Computed values

Formula & Symmetry & Case & experiment & Theory & Remark & Result \\
\hline
Na & P6₃/mmc, #194 & - & - & PET-OMAD-S (machine-learned potential) & - & lowest zone-centre optic mode frequency (negative when imaginary) 56.64 cm⁻¹ \\
LiAg₂Al & P4/mmm, #123 & P4/mmm site ordering, fraction of unlike pairs = 33% & LiAg2Al (Fm-3m): volume = 15.74 Å³/atom (diffraction) & PET-MAD-S 1.6 (machine-learned potential) & - & mean atomic volume 15.6 Å3/atom \\
Sr₃Tc₂O₈ & R3̄m, #166 & - & - & LAK & doubtful: it includes the strain energy of another functional's geometry & formation energy from the elements -2.40 eV atom⁻¹ \\
Sn₂Pt₂S₇Se & P3m1, #156 & - & - & PBE+D3(BJ) & - & theoretical lowest direct bandgap 1.243 eV \\